{"formula": "Cd₄Hg₂SeTe₅", "sg": "#156", "xc": "MACE-MPA-0 (machine-learned potential)", "volume per atom [Å3/atom]": 35.8}
{"formula": "Ti2HfO5", "sg": "Cm", "case": "+2.4% biaxial strain in the (001) plane, other dimensions held", "xc": "GFN1-xTB (tight binding)", "density of states within about 0.4 eV of the Fermi energy [states/eV per atom]": 0.978, "energy difference ΔE with respect to the unstrained lattice [meV per atom]": 11.67, "average in-plane normal stress (+ tensile, − compressive) [GPa]": 5.935}
{"formula": "Zn2BVO6", "sg": "R3", "xc": "DFT (PBEsol)", "harmonic average of the effective mass of holes over crystal directions [m0]": 2.146}
{"formula": "ordered Zn₀.₅Cd₀.₅WO₄", "sg": "#3", "case": "uniaxially strained by +0.8% along [100]", "xc": "r2SCAN meta-GGA", "longest W bond length in the first coordination shell [Å]": 2.102, "avg. transverse strain ε_T [%]": -0.276}
{"formula": "PtPdGe₂", "sg": "#11", "case": "uniaxially strained by +1.5% along [010]", "xc": "DFT (PBEsol)", "density of states within about 0.2 eV of the Fermi energy [states/eV per atom]": 0.259, "energy difference ΔE with respect to the unstrained lattice [meV per atom]": 0.997, "stress along the uniaxial loading direction (positive for tension) [GPa]": 1.404}
{"formula": "Ca₂NBr", "sg": "#166", "case": "under biaxial strain of +2.25% in the (0001) plane, other dimensions fixed", "xc": "rev-vdW-DF2", "energy difference ΔE with respect to the unstrained lattice [meV per atom]": 9.708, "average in-plane normal stress (+ tensile, − compressive) [GPa]": 3.331}
{"formula": "Pb2SnTiO6", "sg": "Fm-3m", "xc": "HSE06 hybrid DFT", "calculated E_g (direct) [eV]": 4.228}
{"formula": "Cs₂NbF₆", "sg": "#164", "lab value": "a = 6.366, c = 5.001 Å (293 K, diffraction)", "xc": "DFT (PBEsol)", "mass density [g/cc]": 4.626, "cell length a [Å]": 6.284, "c-axis lattice parameter [Å]": 4.961}
{"formula": "ZnGeO2", "sg": "P4/nmm", "xc": "DFT-LDA", "volume per atom [Å3/atom]": 14.1}
{"formula": "BaAg₂O₂", "sg": "#164", "xc": "SevenNet-l3i5 (machine-learned potential)", "remark": "without LO-TO splitting", "highest optical phonon frequency at Γ [cm^-1]": 282}
{"formula": "Ge₂N₂O", "sg": "#44", "lab value": "Ge2N2O (Cmc21): volume 13.68 Å³/atom (diffraction)", "xc": "r2SCAN meta-GGA", "volume per atom [Å3/atom]": 14.0}
{"formula": "Fe₄CoPtNi₄", "sg": "#6", "xc": "DFT (PBEsol)", "remark": "doubtful: it includes the strain energy of another functional's geometry", "E_f [eV/atom]": -0.03}